DFT results

With GGA-PBEsol, we obtain for AlTaTiC (P-6m2) a cell volume per atom of 14 Å³/atom.
Calculations on Mo3S3Se2Te (P3m1) with r2SCAN+rVV10 yield a cell volume per atom of 20 Å³/atom.
Calculations on Al2InNP2 (I-4m2) with GGA-PBEsol yield a cell volume per atom of 18 Å³/atom.
Calculations on Cu3Ba (R-3m) with GGA-PBEsol yield a cell volume per atom of 21 Å³/atom.
With r²SCAN, we obtain for NbZrBa2O6 (Fm-3m) (under 6 GPa pressure) a cell volume per atom of 14 Å³/atom.
With r2SCAN+rVV10, we obtain for Zn2RuZr3 (P4/mmm) a cell volume per atom of 18 Å³/atom.
With HSE06+D3(BJ), we obtain for ordered Nb2CSe0.5S0.5Te (Cm) (under biaxial strain of +0.5% in the (100) plane) a cell volume per atom of 17 Å³/atom.
With HSE06, we obtain for CoAsS (Pca2_1) a cell volume per atom of 14 Å³/atom. When CoAsS (Pca21) is measured, the volume is 14.51 Å³/atom (diffraction).